Calculated properties

compound	space group	case	theory	remark	result	lab value
In2Ga3As3Sb2	P1	Si substituting for Sb (next to 1 Ga and 3 In), 1 in 6	LDA	doubtful: it includes the strain energy of another functional's geometry	substitution energy 0.61 eV	-
rutile titanium(IV) oxide (101) surface	P4<sub>2</sub>/mnm	9.9 Å film	Buckingham (force field)	-	E<sub>surf</sub> 1.85 J m-2	TiO2 (rutile, P42/mnm): mean surface energy = 2.2 J/m² (calorimetry)
molybdenum (111) surface	Im-3m	6.3 Å film	BLYP	-	N(E) within ~0.2 eV of E<sub>F</sub> 1.087 states/eV per atom	-
ordered Hf<sub>0.5</sub>Ti<sub>0.5</sub>O<sub>2</sub> (010) surface	Pc	5.3 Å film	optB88-vdW	-	ionization energy 8.31 eV	-
ordered WS<sub>1.5</sub>Te<sub>0.5</sub>	Pmn2<sub>1</sub>	-	PBE+D3(BJ)	-	Hill shear modulus 45.70 GPa; polycrystalline Young's modulus (Hill) 109.2 GPa; Poisson's ratio (Hill) 0.195; harmonic average of the effective mass of holes over crystal directions 0.826 m_0	-
GeSiCSn (11-20) surface	R3m	5.6 Å film	PBEsol	-	average nearest-neighbor distance 2.053 Å; z<sub>max</sub> − z<sub>min</sub> of the slab's atomic positions 4.729 Å; shortest nearest-neighbor distance 1.778 Å	-
HfZr2CN2	P3m1	-	r2SCAN+rVV10	doubtful: it includes the strain energy of another functional's geometry	E<sub>f</sub> -1.80 eV atom⁻¹	-
ordered Sn<sub>0.5</sub>Ge<sub>0.5</sub>Se	Pmc2<sub>1</sub>	-	SCAN	-	calculated min. direct gap 1.137 eV	-
alpha-germanium(II) selenide	Pnma	sheet, 3 layers	revPBE	-	ionization energy 4.40 eV	GeSe (orthorhombic layered, Pnma): ionisation energy = 5.48 eV (XPS)
Sb<sub>2</sub>Se<sub>2</sub>Te	R3m	sheet, 1 layer	r2SCAN+D4	doubtful: it includes the strain energy of another functional's geometry	E<sub>f</sub> -0.18 eV atom⁻¹	-
NiCuAl	Imm2	-	PBE	-	unit cell dimension a 2.760 Å; cell parameter along the b axis 3.271 Å; lattice parameter c 8.102 Å; crystal density 6.774 g/cm³; average nearest-neighbor distance 2.507 Å; shortest nearest-neighbor distance 2.487 Å	-
HfMoN<sub>2</sub> (11-20) surface	P-6m2	7.3 Å film	PBE	-	N(E) within ~0.2 eV of E<sub>F</sub> 0.546 states/eV per atom	-
ordered Ga<sub>0.75</sub>Al<sub>0.25</sub>N	P3m1	-	MACE-MPA-0 (machine-learned potential)	-	volume per atom 11.4 Å³ per atom	-
PtNiGe<sub>2</sub> (100) surface	Pmn2<sub>1</sub>	7.2 Å film	PBEsol	-	N(E) within ~0.4 eV of E<sub>F</sub> 0.505 states/eV per atom	-
AlBN2	Pmc21	(010) surface, 5.0 Å film	LDA	-	ionization energy 5.39 eV	-
Na2CdPb	F-43m	-	PBEsol	-	unit cell dimension a 7.344 Å	a = 7.39 Å (diffraction)
Sc<sub>2</sub>Ge<sub>2</sub>Te<sub>5</sub>	P-3m1	Al replacing Ge (AlGe), 1 in 8	rev-vdW-DF2	-	unit cell dimension a 4.155 Å; lattice parameter c 17.08 Å; mean dopant–neighbour distance over the 6 closest atoms 2.923 Å; volumetric strain based on volume per atom -0.575 %	-
Al3InP2As2	P1	-	PBE	-	volume per atom 23.4 Å³ per atom	-
D0a TaNi<sub>3</sub> (001) surface	-	9.1 Å film	PBEsol	doubtful: it includes the strain energy of another functional's geometry	E<sub>surf</sub> 2.95 J m-2	-
LiCoAs (100) surface	P4/nmm	9.4 Å film	r²SCAN	doubtful: it includes the strain energy of another functional's geometry	E<sub>surf</sub> 1.20 J m-2	-
HfNbS4	P2/m	sheet, 1 layer	PBE+D3(BJ)	-	average nearest-neighbor distance 2.491 Å; vertical distance between the top and bottom atoms 3.028 Å; unit cell dimension a 3.454 Å; cell parameter along the b axis 6.020 Å	-
Zr<sub>3</sub>CN<sub>2</sub> (10-10) surface	P-3m1	5.6 Å film	PBEsol	-	E<sub>vac</sub> − E<sub>F</sub> 3.56 eV	-
defect chalcopyrite zinc indium selenide	-	neutral In antisite on the Zn site (InZn), 35-atom cell, from the pure elements	PBE	doubtful: it includes the strain energy of another functional's geometry	ΔE<sub>f</sub> 1.36 eV	-
Pb<sub>3</sub>C<sub>2</sub>Ge	P3m1	neutral Ge monovacancy (VGe), 24-atom cell	PBE	-	N(E) within ~0.4 eV of E<sub>F</sub> 0.273 states/eV per atom	-